Calculations on LiSbS2 in C2/c, #15 with rev-vdW-DF2 yield a density of 3.85 g/cm³ and an energy above competing phases of -10 meV/atom.

With r²SCAN, we obtain for LiBeAs in F-43m a density of 3.51 g/cm³, an energy above competing phases of 66 meV/atom and a cohesive energy of 3.26 eV/atom. Experimentally, LiBeAs (ZrSiS type, P4/nmm) has a density of 3.41 g/cm³ (single crystal).

Calculations on RbNiGeO4 in P21/m with r²SCAN yield a formation energy of -1.62 eV/atom.

With PBE, we obtain for Y2Co3 in Immm a net magnetic moment of 0.00 μB/atom.

With HSE06, we obtain for LaThTaO6 in Cc, #9 a calculated least direct gap of 5.63 eV.

Calculations on Sc2Zr2NS3 in R3m, #160 with r²SCAN yield a formation energy of -1.95 eV/atom.

With PBE, we obtain for C14 ZrCr2 a net magnetic moment of 0.00 μB/atom.

Calculations on K2NaAlH5 in C2, #5 with r²SCAN yield a net magnetic moment of 0.00 μB/atom.

Calculations on La2VMoO6 in P2_1/c, #14 with r2SCAN+U yield a density of 6.74 g/cm³ and an energy above competing phases of 8 meV/atom.

With r²SCAN, we obtain for Sr2SnS4 in Pbam, #55 a volume of 25.4 Å³/atom. As measured, Sr2SnS4 (Ama2) has a volume of 26.61 Å³/atom (diffraction).

With r²SCAN, we obtain for RbLi2F3 in Pnma, #62 a volume of 13.8 Å³/atom.

With r2SCAN+rVV10, we obtain for MgCN2 in R-3m, #166 a static dielectric constant of 7.9.

With r²SCAN, we obtain for Sc2Ta6Be2C9 in R-3m, #166 a volume of 10.7 Å³/atom.

With HSE06, we obtain for KFeTe2 in I-4m2, #119 a calculated band gap of 0.93 eV.

Calculations on CsCuHg2I6 in P21 with r2SCAN+rVV10 yield a formation energy of -0.58 eV/atom.

With PBE, we obtain for MnFe2Co2 in Cmcm, #63 a net magnetic moment of 0.00 μB/atom.

With PET-MAD, harmonic (on a structure that the potential relaxed and DFT didn't), we obtain for RbTlNi3S4 in Fmm2, #42 (element: Ni) a lowest optical phonon at Γ (negative if imaginary) by a learned potential of 42 cm⁻¹, a highest phonon at Γ without the LO shift by a learned potential of 376 cm⁻¹, a lowest phonon among the waves that double the cell (negative if imaginary) by a learned potential of 12 cm⁻¹, a most imaginary phonon (negative, or 0 if there is none) by a learned potential of 0 cm⁻¹, a top of the phonon spectrum by a learned potential of 376 cm⁻¹ and a mean phonon frequency by a learned potential of 190 cm⁻¹.

With r2SCAN+rVV10, we obtain for Sc3CNF2 in P2_1/m, #11 a volume of 12.5 Å³/atom.

With HSEsol, we obtain for Rb3K3Se4Cl2 in P-62m, #189 a calculated least direct gap of 1.92 eV and a density of 2.96 g/cm³.

Calculations on Ti4ReAl3 in I4/mmm, #139 with r²SCAN yield a net magnetic moment of 0.21 μB/atom.

Calculations on K5CuAs2 in P63/mmc with r2SCAN+rVV10 yield a volume of 32.6 Å³/atom. Experiment gives it a volume of 29.38 Å³/atom (diffraction).

With a test of r2SCAN's magnetic order (no splitting calculated), we obtain for RbCuMnSe2 in I-4m2, #119 a mean altermagnetic splitting in HSE06 of 0.000 eV.

Calculations on AgPdF6 in P-1, #2 with PBE yield a formation energy of -1.23 eV/atom.

Calculations on AgOsO3 in C2/m, #12 with r²SCAN yield a net magnetic moment of 0.00 μB/atom.

Calculations on Na2Ba2SnO5 in P-4m2, #115 with r²SCAN yield a volume of 16.1 Å³/atom.

Calculations on Cs2KBiCl6 in P4_2/m, #84 with r2SCAN+rVV10 yield a calculated band gap of 4.21 eV. Measurements on Cs2KBiCl6 (Fm-3m) find an optical gap of 3.35 eV (powder, diffuse reflectance).

With r²SCAN, we obtain for BaV3S6 in P-31m, #162 (remark: the magnetic order is undecided) a net magnetic moment of 0.50 μB/atom.

With r²SCAN, we obtain for RbK2AlF6 in Fm-3m, #225 a formation energy of -3.38 eV/atom.

Calculations on HfVGe in I4/mmm, #139 with r²SCAN yield a density of 10.17 g/cm³.

Calculations on Rb2HgSn in Cmcm with r²SCAN yield a formation energy of -0.32 eV/atom.

Calculations on Er3Pd7P4 in C2/m with r²SCAN yield a shear modulus of 57 GPa and a Young's modulus of 151 GPa.

With r²SCAN, we obtain for CuGaCl4 in P-42c, #112 a formation energy of -1.11 eV/atom.